According to rev-vdW-DF2, Sn2SeTe3 (space group Imm2) has a calculated band gap of 0.00 eV.

At the HSEsol level, GeBi2SeTe3 (space group Imm2) (remark: doubtful: the gap is so narrow that the bands may be crossed or inverted) shows a calculated band gap of 0.14 eV.

At the DFT-LDA level, α-Si3N4 (+3% biaxial strain in the (0001) plane) shows a calculated band gap of 3.91 eV. Measurements on unstrained Si3N4 (P31c) find an optical gap of 5.6 eV (powder, diffuse reflectance edge).

According to DFT-LDA, rock salt MgS has a calculated band gap of 2.59 eV.